Computed values

formula & symmetry & system & observed & method & atomic volume [Å³/atom] \\
\hline
Y₃Ni₁₉B₁₀ & C2/m & - & - & revTPSS & 10.0 \\
Cr₈Hf₇ZrF₄₈ & I4/mmm & - & - & r2SCAN+U & 17.3 \\
pyrochlore Y₂Ti₂O₇ & Fd3̄m & - & volume = 11.70 Å³/atom (293 K, diffraction) & HSEsol & 11.3 \\
Li₃ScBr₆ & C2 & - & - & r2SCAN+rVV10 & 24.2 \\
Y₃AlO₆ & Cmc2₁ & - & - & r2SCAN+rVV10 & 12.9 \\
K₂TeO₃ & P3̄ & - & volume = 20.11 Å³/atom (diffraction) & r2SCAN & 20.1 \\
La₁₂Ga₂₀O₄₇S & P1 & - & - & HSE06 & 12.8 \\
Co₂TiIn & Fm3̄m & - & - & r2SCAN & 14.0 \\
Al₄Ti₁₂N₇ & P6₃mc & non-spin-polarized & - & r2SCAN & 12.4 \\
V₆₄SnSi₃₁C₃₂ & P6̄m2 & - & - & r2SCAN & 11.2 \\
Ba₃Ag₄Sn₄ & Immm & - & - & r2SCAN & 30.1 \\
GdPb₃ & Pm3̄m & - & volume = 28.13 Å³/atom (diffraction) & r2SCAN & 28.8 \\
NaH₂As₃O₉ & P1̄ & - & volume = 11.56 Å³/atom (diffraction) & r2SCAN+rVV10 & 11.3 \\
CdSb2 & P-3m1 & - & - & r2SCAN+rVV10 & 27.6 \\
CuMg₃O₄ & Pm3̄m & - & - & r2SCAN & 9.2 \\
Hg8Cd7PdO16 & C2/m & - & - & HSE06 & 16.4 \\
Hg₇Tl₅ & C2/m & - & - & r2SCAN+rVV10 & 26.6 \\
In₁₁RhMo₁₂O₄₈ & Cmmm & - & - & r2SCAN+U & 11.9 \\
Co14Al & P42/mnm & - & - & r2SCAN & 11.0 \\
Pt5Cu4Ge & P4/m & - & - & r2SCAN & 13.7 \\
Cu2MgIn2S5 & C2221 & - & - & r2SCAN & 21.5 \\
Gd₂Ru₂In & P4/mbm & - & - & r2SCAN & 21.6 \\
SrZnGe₂ & Cmcm & - & - & r2SCAN+rVV10 & 21.8 \\
AuScO₂ & P6₃/mmc & - & - & r2SCAN+U+rVV10 & 13.6 \\
Bi₂₄Ga₇AsO₄₈ & Cm & - & - & r2SCANh & 15.7 \\
Tl2Fe2HfMo6O24 & P-1 & - & - & r2SCAN+U & 16.6 \\
Sc₄As₃ & I4̄3d & - & - & r2SCAN & 19.6 \\
B27 HfB & - & - & - & LDA & 12.4 \\
Ca8Ge7AsO24 & P-1 & - & - & r2SCANh & 10.4 \\
Y4AsTe3 & Cmmm & - & - & PBEsol & 27.1 \\
NbTeSe & R3m & - & - & r2SCAN+D4 & 25.2 \\
BaCuTeF & P4/nmm & - & - & r2SCAN+rVV10 & 22.6 \\